{"formula": "YCoFeSiGe", "sg": "P-4m2", "case": "1 + 1 superlattice", "xc": "HSE06", "calculated band gap [eV]": 0.00}
{"formula": "rhombohedral BiInAsP", "sg": "R3m", "case": "(1,1) superlattice", "xc": "HSE06", "calculated band gap [eV]": 0.00}
{"formula": "D022 titanium trialuminide", "xc": "HSE06", "calculated band gap [eV]": 0.00, "expt.": "TiAl3 (phase not stated): band gap 0 eV (metallic, no gap)"}
{"formula": "tetragonal Fe2CuCo2NiGa2", "sg": "P-4m2", "xc": "MGGAC", "calculated band gap [eV]": 0.00}
{"formula": "trigonal Mg2Ag3Hg", "sg": "P-3m1", "xc": "r2SCAN", "calculated band gap [eV]": 0.00}
{"formula": "rhombohedral Sc4Cu2ZnAl", "sg": "R-3m", "xc": "HSE06", "calculated band gap [eV]": 0.00}
{"formula": "In2O", "case": "sheet", "xc": "LDA", "calculated band gap [eV]": 0.00}
{"formula": "cubic lanthanum aluminate", "xc": "DSH", "calculated band gap [eV]": 5.74, "expt.": "LaAlO3 (amorphous): band gap 5.6 eV"}
{"formula": "Ba2AuAs", "sg": "Fm-3m", "xc": "r²SCAN+D4", "calculated band gap [eV]": 0.83}
{"formula": "monoclinic Na2TiCrSe4", "sg": "P2/m", "xc": "r2SCAN", "calculated band gap [eV]": 0.00}
{"formula": "C15 TiCr2", "xc": "HSE06", "calculated band gap [eV]": 0.00}
{"formula": "wurtzite-derived Mg2PN3", "xc": "HSE06", "calculated band gap [eV]": 5.10, "expt.": "band gap 5.3 eV (powder, N K-edge X-ray emission and absorption spectroscopy)"}
{"formula": "orthorhombic ordered Ta0.5Nb0.5N", "sg": "Pmma", "case": "(1,1) superlattice", "xc": "rev-vdW-DF2", "calculated band gap [eV]": 0.00}
{"formula": "cubic Sc2IrCo", "sg": "Fm-3m", "xc": "mBEEF", "calculated band gap [eV]": 0.00}
{"formula": "orthorhombic EuCaMgPAs", "sg": "Cmc21", "xc": "r2SCAN", "calculated band gap [eV]": 0.00}
{"formula": "Sr2Fe2As2N", "sg": "C2/m", "xc": "LDA", "calculated band gap [eV]": 0.00}
{"formula": "orthorhombic ordered Si0.5Ge0.5O2", "sg": "P2221", "case": "(4,4) superlattice", "xc": "optB88-vdW", "calculated band gap [eV]": 4.15}
{"formula": "rhombohedral Ac2H2ClFI2", "sg": "R3m", "case": "(2,2) superlattice", "xc": "HSE06+D3(BJ)", "calculated band gap [eV]": 2.20}
{"formula": "monoclinic HfLi2AgAuHg", "sg": "Pc", "case": "(2,2) superlattice", "xc": "HSE06", "calculated band gap [eV]": 0.00}
{"formula": "tetragonal NbMo3", "sg": "P4/mmm", "xc": "rSCAN", "calculated band gap [eV]": 0.00}
{"formula": "monoclinic Sr2MgZnP2F2", "sg": "P21/m", "case": "(2,2) superlattice", "xc": "DD-r²SCANH", "calculated band gap [eV]": 2.74}
{"formula": "trigonal Cs3Rb3TeSe5", "sg": "P31m", "case": "(1,1) superlattice", "xc": "HSE06", "calculated band gap [eV]": 1.73}
{"formula": "tetragonal Zr8NiPtAl2", "sg": "P422", "xc": "vdW-DF3-opt2", "calculated band gap [eV]": 0.00}
{"formula": "TiNiPt2Al2", "sg": "Amm2", "xc": "PBEsol", "calculated band gap [eV]": 0.00}
{"formula": "tetragonal CuCd5", "sg": "P4/mmm", "xc": "LDA", "calculated band gap [eV]": 0.00}
{"formula": "Lu6InPbC2", "sg": "P4/mmm", "case": "1 + 1 superlattice", "xc": "WC", "calculated band gap [eV]": 0.00}
{"formula": "InGaBiAs", "sg": "P-4m2", "case": "2 + 2 superlattice", "xc": "HSE06", "calculated band gap [eV]": 0.00}
{"formula": "rhombohedral CdHgC2N4", "sg": "R-3m", "case": "(2,2) superlattice", "xc": "r²SCAN+D3(BJ)", "calculated band gap [eV]": 1.57}
{"formula": "Ti4GaCuZn6", "sg": "P2/m", "case": "1 + 1 superlattice", "xc": "HSE06", "calculated band gap [eV]": 0.00}
{"formula": "orthorhombic magnesium metastannate", "sg": "Cmcm", "xc": "TASK", "calculated band gap [eV]": 3.95, "expt.": "MgSnO3 (phase not stated): optical gap 3.38 eV (film, direct allowed, spray-deposited from 1:1 Mg:Sn solution, annealed at 500 C, Tauc plot)"}
{"formula": "orthorhombic CaMgSn2O6", "sg": "Amm2", "case": "(1,1) superlattice", "xc": "LDA", "calculated band gap [eV]": 2.30}
{"formula": "Cs2MnCdBr6", "sg": "P-6m2", "case": "2 + 2 superlattice", "xc": "DD-r²SCANH", "remark": "not the ground state", "calculated band gap [eV]": 5.37}